hafnium zirconium tin oxide (HfZr2SnO8) (C222, orthorhombic) was studied in mBJ (remark: doubtful), where its m_e* equals 1.09 m₀.

Within PET-OMat-S (machine-learned potential), AgSbSe2 (silver antimony selenide) (R-3m, rhombohedral) is found to have a formation energy of -0.18 eV per atom. When AgSbSe2 (Fm-3m) is measured, the formation enthalpy is -91 kJ/mol (298 K, EMF).

Pb8Cd2S5Te5 (Cm, monoclinic) (uniaxial strain ∥ [100]: +2%) was studied in SevenNet-0 (machine-learned potential), where its cell volume per atom equals 31.1 A^3/atom.

Within WC, double perovskite Ba2FeMoO6 (Fm-3m) is found to have an electronic DOS in a window of about ±0.2 eV centered on the Fermi energy of 0.187 states/eV per atom, a degree of spin polarisation around E_F of -100 % and a highest spin moment of any atom of 3.554 μ_B. In experiments on it, the ordered moment is 4.1 μB (for Fe, give or take 0.1, at 10 K, by neutron diffraction, on a powder).